DFT results

GGA-PBEsol gives TmCuGe (P63mc) (+2.4% uniaxial strain along [11-20]) an a-axis lattice constant of 4.206 Å, a c-axis lattice parameter of 7.094 Å, a ρ of 9.209 g/cc, a mean nearest-neighbor separation of 2.595 Å, a shortest Cu–X distance (X in the first shell) of 2.438 Å and a longest center-to-vertex distance in the Cu coordination polyhedron of 2.469 Å.

HSE06 gives Zn3Mg3S5Se (P1) ([100] axis strained uniaxially by -1.2%) an a-axis lattice constant of 6.773 Å, a lattice constant b of 6.877 Å, a c-axis lattice parameter of 7.522 Å, a ρ of 3.240 g/cc, a mean nearest-neighbor separation of 2.380 Å and a shortest Mg–X distance (X in the first shell) of 2.428 Å.

r²SCAN gives LaPtPd2Ga2 (Cmmm) (-2.4% biaxial strain in the (010) plane) an a-axis lattice constant of 5.495 Å, a lattice constant b of 9.954 Å, a c-axis lattice parameter of 3.904 Å, a ρ of 10.67 g/cc, a mean nearest-neighbor separation of 2.646 Å and a shortest Ga–X distance (X in the first shell) of 2.524 Å.

r2SCAN+rVV10 gives SnZrTe10 (Amm2) (P = 2 GPa) an a-axis lattice constant of 12.52 Å, a lattice constant b of 4.045 Å, a c-axis lattice parameter of 15.09 Å, a ρ of 6.457 g/cc, a mean nearest-neighbor separation of 2.952 Å and a shortest Te–X distance (X in the first shell) of 2.853 Å.

r²SCAN gives Ga3Sc4Ge (Pmm2) an a-axis lattice constant of 3.824 Å, a lattice constant b of 4.066 Å, a c-axis lattice parameter of 10.15 Å, a ρ of 4.856 g/cc and a mean nearest-neighbor separation of 2.690 Å.

r²SCAN predicts that NbMoTi2O8 (C222) has an a-axis lattice constant of 5.494 Å, a lattice constant b of 9.792 Å, a c-axis lattice parameter of 5.497 Å, a ρ of 4.633 g/cc, a mean nearest-neighbor separation of 1.968 Å and a shortest Nb–X distance (X in the first shell) of 1.951 Å.

HSE06 predicts that Cd2Ag3AsO6 (C2/m) has an a-axis lattice constant of 5.619 Å, a lattice constant b of 9.788 Å, a c-axis lattice parameter of 6.487 Å, a ρ of 7.041 g/cc, a mean nearest-neighbor separation of 1.985 Å and an interaxial angle β in the conventional cell of 108.0 degrees.

r²SCAN predicts that Nb5C4N (R-3m) (P = 10 GPa) has an a-axis lattice constant of 3.128 Å, a c-axis lattice parameter of 38.36 Å, a ρ of 8.073 g/cc, a mean nearest-neighbor separation of 2.200 Å, a shortest C–X distance (X in the first shell) of 2.177 Å and a longest center-to-vertex distance in the C coordination polyhedron of 2.228 Å.

r²SCAN predicts that Na2O (R-3m) has an a-axis lattice constant of 3.750 Å, a c-axis lattice parameter of 24.16 Å, a ρ of 2.098 g/cc, a mean nearest-neighbor separation of 2.320 Å and a minimum distance from Na to any other atom of 2.315 Å. Measurements on Na2O (Fm-3m) find a density of 2.39 g/cm³ (298 K).

GGA-PBEsol gives Co2NiSi2 (P3m1) an a-axis lattice constant of 3.557 Å, a c-axis lattice parameter of 11.24 Å, a ρ of 6.274 g/cc and a mean nearest-neighbor separation of 2.281 Å.

r²SCAN gives SnAg2BeSe4 (I-42m) (ε_biax = +1% in the (001) plane) an a-axis lattice constant of 5.610 Å, a c-axis lattice parameter of 12.54 Å, a ρ of 5.546 g/cc, a mean nearest-neighbor separation of 2.407 Å, a shortest Sn–X distance (X in the first shell) of 2.584 Å and a longest center-to-vertex distance in the Sn coordination polyhedron of 2.584 Å.

GGA-PBEsol gives MnNi2 (P21/m) (-1.5% uniaxial strain along [100]) an a-axis lattice constant of 2.443 Å, a lattice constant b of 4.041 Å, a c-axis lattice parameter of 6.605 Å, a ρ of 8.929 g/cc, a mean nearest-neighbor separation of 2.443 Å and a shortest Ni–X distance (X in the first shell) of 2.443 Å.

r²SCAN gives Nb5Ta2 (I4/mmm) (ε_biax = -1% in the (001) plane) an a-axis lattice constant of 3.268 Å, a c-axis lattice parameter of 23.39 Å, a ρ of 10.99 g/cc, a mean nearest-neighbor separation of 2.847 Å, a shortest Nb–X distance (X in the first shell) of 2.843 Å and a longest center-to-vertex distance in the Nb coordination polyhedron of 2.852 Å.

r²SCAN predicts that Zn2SiO4-V (Imma) (-2.4% biaxial strain in the (100) plane) has an a-axis lattice constant of 5.869 Å, a lattice constant b of 11.24 Å, a c-axis lattice parameter of 8.193 Å, a ρ of 5.478 g/cc, a mean nearest-neighbor separation of 1.780 Å and a shortest Si–X distance (X in the first shell) of 1.629 Å. Measurements on Zn2SiO4 (Imma) find a = 5.74, b = 11.507, c = 8.396 Å (diffraction, on the paper's own axes). Measurements on unstrained Zn2SiO4 (beta (modified spinel), Imma) find a density of 5.34 g/cm³.

r²SCAN gives VTiGe4 (F222) an a-axis lattice constant of 4.924 Å, a lattice constant b of 8.504 Å, a c-axis lattice parameter of 8.662 Å, a ρ of 7.128 g/cc, a mean nearest-neighbor separation of 2.588 Å and a shortest Ti–X distance (X in the first shell) of 2.590 Å.

HSE06 gives cubic WO3 an a-axis lattice constant of 3.790 Å, a ρ of 7.072 g/cc, a mean nearest-neighbor separation of 1.895 Å, a shortest O–X distance (X in the first shell) of 1.895 Å and a longest center-to-vertex distance in the O coordination polyhedron of 1.895 Å. In experiments on it, a = 3.772 Å (powder). In experiments on WO3 (monoclinic, P21/c), the density is 7.2 g/cm³.

r²SCAN gives β-WB (Cmcm) (+1.2% biaxial strain in the (001) plane) an a-axis lattice constant of 3.199 Å, a lattice constant b of 8.552 Å, a c-axis lattice parameter of 3.067 Å, a ρ of 15.41 g/cc, a mean nearest-neighbor separation of 2.091 Å and a shortest W–X distance (X in the first shell) of 2.329 Å. As measured, WB (oC8, Cmcm) has a = 3.19 Å (on the paper's own axes). As measured, unstrained WB (β, Cmcm) has a density of 16 g/cm³.

GGA-PBEsol gives LiRu2Mn (R-3m) (P = 6 GPa) an a-axis lattice constant of 4.027 Å, a c-axis lattice parameter of 9.845 Å, a ρ of 9.513 g/cc, a mean nearest-neighbor separation of 2.461 Å, a shortest Mn–X distance (X in the first shell) of 2.460 Å and a longest center-to-vertex distance in the Mn coordination polyhedron of 2.466 Å.

r²SCAN gives CoNbZrSi2 (I-4m2) an a-axis lattice constant of 3.810 Å, a c-axis lattice parameter of 10.97 Å, a ρ of 6.243 g/cc and a mean nearest-neighbor separation of 2.502 Å.

r²SCAN gives Be2HgZnTeSe3 (Cm) an a-axis lattice constant of 27.63 Å, a lattice constant b of 3.977 Å, a c-axis lattice parameter of 6.875 Å, a ρ of 5.884 g/cc, a mean nearest-neighbor separation of 2.390 Å and an interaxial angle β in the conventional cell of 104.3 degrees.

GGA-PBEsol gives MnFe3 (Pmma) (+1.5% uniaxial strain along [100]) an a-axis lattice constant of 3.982 Å, a lattice constant b of 3.948 Å, a c-axis lattice parameter of 5.512 Å, a ρ of 8.526 g/cc, a mean nearest-neighbor separation of 2.397 Å and a shortest Mn–X distance (X in the first shell) of 2.380 Å.

GGA-PBEsol gives Mn4GaC2As (P-6m2) (spins ferromagnetic) an a-axis lattice constant of 2.933 Å, a c-axis lattice parameter of 11.60 Å, a ρ of 7.465 g/cc and a mean nearest-neighbor separation of 2.107 Å.

r²SCAN predicts that Ga2Co21B6 (Fm-3m) (P = 2 GPa) has an a-axis lattice constant of 10.37 Å, a ρ of 8.598 g/cc, a mean nearest-neighbor separation of 2.098 Å, a shortest B–X distance (X in the first shell) of 2.041 Å, a longest center-to-vertex distance in the B coordination polyhedron of 2.087 Å and a change in cell volume of -0.837 %.

GGA-PBEsol predicts that InMn4Zr (F-43m) (up-up-down-down spin configuration) has an a-axis lattice constant of 6.904 Å, a ρ of 8.596 g/cc and a mean nearest-neighbor separation of 2.553 Å.